crystal & symmetry & case & functional & atomic volume [Å^3/atom] & observed \\
\hline
TaVO$_{4}$ & I4$_{1}$md & - & r2SCAN+U & 11 & - \\
Y$_{3}$AsN$_{4}$ & R3m & - & DFT-r2SCAN & 14 & - \\
ordered Li$_{3}$HfZr$_{2.5}$Ti$_{0.5}$Ni$_{4}$In$_{3}$Pb & Cm & - & DFT-HSE06 & 16 & - \\
FeTeSe & Pmn2$_{1}$ & - & r2SCAN+rVV10 & 19 & - \\
Zn2AuGaTe4 & I-42m & - & DFT-r2SCAN & 29 & - \\
KAl$_{2}$GeAs & P6$_{3}$mc & - & r2SCAN+rVV10 & 24 & - \\
Cs$_{2}$TlAsTe$_{3}$ & P2$_{1}$3 & - & r2SCAN+rVV10 & 42 & - \\
Sr$_{9}$Y$_{2}$O$_{12}$ & Cmmm & - & r2SCAN+rVV10 & 17 & - \\
Rb$_{16}$HgZn$_{4}$P$_{8}$ & R$\bar{3}$m & - & DFT-HSE06 & 38 & - \\
ThP & P63/mmc & no spin & DFT-r2SCAN & 26 & ThP (Fm-3m): volume 24.69 Å³/atom (diffraction) \\
InTh$_{4}$S$_{3}$ & Pm$\bar{3}$m & - & DFT-r2SCAN & 26 & - \\
Ti₂Ni₂NdLa₃O₁₂ & P1̄ & - & r2SCAN+U & 12 & - \\
MgBeSe$_{2}$ & P3m1 & - & r2SCAN+rVV10 & 20 & - \\
Na$_{5}$InSe$_{4}$ & Pbca & - & r2SCAN+rVV10 & 29 & - \\
SiB$_{2}$ & P6/mmm & - & DFT-r2SCAN & 9 & - \\
PbFCl-type CaBrF & P4/nmm & - & r2SCAN+rVV10 & 20 & - \\
orthorhombic Ga2Se3 & Imm2 & - & vdW-DF-cx & 25 & Ga2Se3 (Cc): volume 24.56 Å³/atom (diffraction) \\
ZnPt$_{2}$O$_{5}$ & Pmn2$_{1}$ & - & DFT-PBEsol & 11 & - \\
Mg$_{6}$Ga$_{2}$N & P4/mbm & no spin & DFT-r2SCAN & 17 & - \\
FePd$_{3}$ & R$\bar{3}$m & - & DFT-r2SCAN & 14 & - \\
ScS & P6$_{3}$/mmc & - & DFT-r2SCAN & 18 & ScS (Fm-3m): volume 17.23 Å³/atom (diffraction) \\
YbCo$_{2}$Al$_{9}$ & P6/mmm & - & DFT-r2SCAN & 17 & - \\
Si$_{3}$O$_{6}$S & Cm & - & r2SCAN+rVV10 & 20 & - \\
Sn$_{4}$Sb$_{3}$ & R$\bar{3}$m & - & rev-vdW-DF2 & 30 & - \\